[DFT-PBE] AgAl₃ [P4/mmm], under biaxial strain of -3% in the (001) plane, other dimensions fixed (remark: doubtful): D(E) averaged from about 0.2 eV below to about 0.2 eV above E_F = 0.340 states/eV per atom, Fermi velocity averaged over the Fermi surface = 9.868 10⁵ m/s
[HSE06@PBE] MoSeTe [P6₃mc]: calculated band gap E_g = 1.04 eV
[r2SCAN+D3(BJ)] β-tin germanium [I4₁/amd]: D(E) averaged from about 0.2 eV below to about 0.2 eV above E_F = 0.363 states/eV per atom, Fermi velocity averaged over the Fermi surface = 14.09 10⁵ m/s
[DFT-PBE] zinc-blende MgSe [F-43m]: Voigt–Reuss–Hill shear modulus = 15.67 GPa, E_Hill = 42.07 GPa, C11 = 57.16 GPa, C12 = 38.18 GPa, C44 = 21.93 GPa
[DFT-PBE] FeSi-type ruthenium monosilicide [P2₁3]: unit cell dimension a = 4.735 Å, mass per unit volume = 8.082 g cm⁻³, mean nearest-neighbour (NN) spacing = 2.393 Å [experiment: a = 4.7 Å (cubic, T^4), density = 8.25 g/cm³ (FeSi type)]
[DFT-PBEsol] TiMoC [R3m]: D(E) averaged from about 0.2 eV below to about 0.2 eV above E_F = 0.734 states/eV per atom, Fermi velocity averaged over the Fermi surface = 2.613 10⁵ m/s
[PW91] W₃S₄Se₂, sheet, strained +3% along both in-plane axes (remark: doubtful): electron affinity = 3.93 eV
[MACE-MPA-0 (machine-learned potential)] HfTa₂NbC₄ [R3m]: average volume per atom = 11.5 Å³/atom
[DFT-PBEsol] rock-salt CrN [Fm-3m] (remark: not the ground state): magnetic moment = 0.93 μ_B/atom
[GFN1-xTB (tight binding)] ordered WSe₁.₅S₀.₅, sheet, strained +4.8% along both in-plane axes: m_e* = 0.40 mₑ
[HSE06@PBE] Na₂HgO₂ [I4/mmm], under biaxial strain of +2.4% in the (001) plane, other dimensions fixed: calculated band gap E_g = 3.16 eV
[AM05] PbSb2O6 [P-31m], +1.5% biaxial strain in the (11-20) plane: calculated band gap E_g = 2.01 eV [experiment: unstrained PbSb2O6 (P-31m): band gap = 3.54 eV (powder, UV-vis diffuse reflectance)]
[DFT-PBEsol] TaSi₂C₃ [P3m1]: average volume per atom = 11.6 Å³/atom
[GFN1-xTB (tight binding)] 4H-germanium carbide [P6₃mc], under biaxial strain of +2% in the (0001) plane, other dimensions fixed: lowest ω_opt(Γ) (< 0 if imaginary) = 99.85 cm⁻¹
[SevenNet-l3i5 (machine-learned potential)] perovskite MgGeO3 [Pnma], +0.5% biaxial strain in the (001) plane: energy relative to the unstrained structure = 0.551 meV/atom, average in-plane stress (tensile positive) = 1.836 GPa
[DFT-PBEsol] rocksalt magnesium monosulfide [Fm-3m], -1.5% strain along [001], no Poisson relaxation: low-frequency dielectric constant = 14.0 [experiment: unstrained MgS (rock salt, Fm-3m): static permittivity = 11]
[DFT-PBEsol] hafnium monosilicide [Cmmm], fixed TiSi cell: lowest ω_opt(Γ) (< 0 if imaginary) = 180.4 cm⁻¹
[DFT-PBE] GaB3N2P2 [P3m1]: calculated direct band gap = 0.583 eV
[DFT-PBEsol] dilithium oxide [Pn-3m]: lowest ω_opt(Γ) (< 0 if imaginary) = -75.53 cm⁻¹
[AM05] NaLiSO [P3m1]: calculated band gap E_g = 0.31 eV
[PBE0@PBE] Rb₃Sb₂Cl₉ [P321], fixed Cs₃Sb₂Cl₉ cell: calculated band gap E_g = 3.66 eV
[DFT (r2SCAN)] Ba₂CoMoO₆ [Fm-3m]: average volume per atom = 13.1 Å³/atom [experiment: volume = 13.22 Å³/atom (diffraction)]
[DFT (r2SCAN)] monoclinic lanthanum orthotantalate, [010] axis strained uniaxially by +0.5%: reciprocal of the direction-averaged inverse hole effective mass = 2.031 mₑ, energy relative to the unstrained structure = 0.185 meV/atom, axial stress under uniaxial loading (tensile positive) = 1.005 GPa
[GFN1-xTB (tight binding)] B₆N₅P [P-62m]: average volume per atom = 9.9 Å³/atom